DFT results

With DFT-LDA, we obtain for N₄TaZr₄ in #87 a computed band-gap energy of 0.0 eV. With GGA-PBEsol, we obtain for GaIn3P3As in Pm a computed band-gap energy of 0.2 eV. With DFT-LDA, we obtain for CoMoTiW in #44 (+1% [010] uniaxial strain) a total magnetic moment per atom of 0.1 μB/atom. Calculations on CdGeLi₂Se₂Te₂ in #40 with PET-OMAD-S+D3(BJ) (machine-learned potential) yield a V/N of 26 Å³ per atom. Calculations on CSe2 in Pbcn (at 6 GPa) with DFT-LDA yield a V/N of 20 Å³ per atom. With HSE, we obtain for FePSe in #14 (+0.75% [001] uniaxial strain) a unit-cell parameter a of 5.654 angstrom, a unit-cell parameter b of 5.675 angstrom, a unit-cell parameter c of 5.765 angstrom, a density of 6.465 g/cm3, a mean nearest-neighbour distance of 2.283 angstrom and a min. P–1NN distance of 2.288 angstrom. When unstrained FePSe (arsenopyrite type, P21/c) is measured, the density is 6.2 g/cm³ (298 K, X-ray density). With mBJ, we obtain for Ba2ScTaO6 in P4/mmm (remark: doubtful) a me* of 0.58 m₀. Calculations on CoNi₄Si₃Y₂ in #115 (+2% [100] uniaxial strain) with AM05 yield a total magnetic moment per atom of 0.2 μB/atom. With r²SCAN, we obtain for Ba2TiSnS6 in P4mm (-2.4% biaxial strain in the (001) plane) a V/N of 26 Å³ per atom. Calculations on V2Ru in I4/mmm with r²SCAN yield a c13 of 149.4 GPa, a c33 of 445.7 GPa, a c44 of 102.1 GPa, a Poisson's ratio (Voigt–Reuss–Hill average) of 0.306, a longitudinal sound speed in the polycrystalline material of 6.870 km s⁻¹ and a speed of sound (shear waves, polycrystal) of 3.632 km s⁻¹. With HSE, we obtain for Ga₆Mo₂NbPt₂ in #8 a formation energy per atom of -0.3 eV per atom. Calculations on Ca₃O₆W in #14 (+2.4% [100] uniaxial strain) with GGA-PBEsol yield an optical transition energy (median) of 7.505 eV, a strain energy Es of 3.490 meV per atom and an applied uniaxial stress (σ > 0 for tension) of 3.865 GPa. With HSE, we obtain for O₄TiZn₂ in #95 (+0.75% biaxial strain parallel to (001)) a V/N of 11 Å³ per atom. Measurements on unstrained O4TiZn2 (P4322) find a volume of 10.81 Å³/atom (diffraction). With r2SCAN+rVV10, we obtain for AgGaS₂ in #166 a V/N of 20 Å³ per atom. In experiments on AgGaS2 (I-42d), the volume is 21.15 Å³/atom (diffraction). With r²SCAN, we obtain for AlTa₄W₅ in #123 (+2.4% biaxial strain parallel to (100)) an electronic density of states near the Fermi level (within about 0.2 eV) of 0.707 states/eV per atom, a strain energy Es of 20.18 meV per atom and an average in-plane stress (tensile positive) of 8.085 GPa. Calculations on GePdPtSi in #99 with GGA-PBEsol yield a lowest ω_opt(Γ) (< 0 if imaginary) of 106.8 cm-1. Calculations on MnTe₄Zn₃ in #160 (spin-parallel state) with GGA-PBEsol yield a computed band-gap energy of 0.4 eV. With DFT-LDA, we obtain for full-Heusler Co₂GaZr a V/N of 13 Å³ per atom. With HSE, we obtain for alpha-TeO2 in P41212 a strong-absorption edge at α = 10 × 10⁴ cm⁻¹ of 4.640 eV, a reflectivity R(λ = 589 nm) of 13.35 %, a n at 589 nm of 2.151, an Im(ñ) at 589 nm of 0.000, a n at 193 nm of 1.987 and an Im(ñ) at 193 nm of 1.163. Measurements on TeO2 (P41212) find a refractive index of 2.26 (at 633 nm). Calculations on C4H5BrClN3 in P-1 (+3% biaxial strain in the (001) plane) with r2SCAN+D3(BJ) (remark: doubtful) yield a hole effective mass mh* harmonically averaged over directions of 2.022 m₀. With PET-OMat-S (machine-learned potential), we obtain for Cu₇Nb in #225 a lowest ω_opt(Γ) (< 0 if imaginary) of 65.96 cm-1. Calculations on ClCsO₂ in #63 (+1.5% biaxial strain parallel to (100)) with mTASK yield a hole effective mass mh* harmonically averaged over directions of 3.037 m₀. Calculations on Ni₂Se₆V in #12 with rVV10 yield a V/N of 21 Å³ per atom. Calculations on BaBi2PdO5 in P4/mbm with Hartree-Fock yield a computed lowest direct band-gap energy E_dir of 10.45 eV. Calculations on La4Zr3ScBi2Sb2 in C2 with r²SCAN yield a formation energy per atom of -0.8 eV per atom. With HSE, we obtain for BaSrSe2O8 in P-3m1 (on the lattice of BaSrS2O8) a computed lowest direct band-gap energy E_dir of 6.174 eV. With GGA-PBEsol, we obtain for MgMnSe2 in P-4m2 (at 3 GPa) a relative change in volume ΔV/V0 of -5.038 %. With r2SCAN+D3(BJ), we obtain for Te₄TiZr in #10 (-1% [001] uniaxial strain) a longest center-to-vertex distance in the Ti coordination polyhedron of 2.793 angstrom and a mean transverse normal strain of 0.216 %. Calculations on BaAlGeH in P3m1 (+0.5% uniaxial strain along [0001]) with TASK yield a me* of 0.46 m₀. Calculations on gamma-InSe in #160 with DFT-LDA yield a computed band-gap energy of 0.2 eV. In experiments on InSe (R3m), the band gap is 1.25 eV (γ, single crystal, 298 K, PL peak energy, exfoliated multilayer flake about 20 nm thick, photoluminescence). Calculations on C₅H₅FIN in #11 with HSE06+D3 yield a min. C–1NN distance of 1.079 angstrom and a longest center-to-vertex distance in the C coordination polyhedron of 1.370 angstrom. With GGA-PBEsol, we obtain for Hf2WSi2Ge in Cmmm (remark: doubtful: it relaxed to a cell whose proportions differ from the given one's by over 8%) a formation energy per atom of -0.3 eV per atom.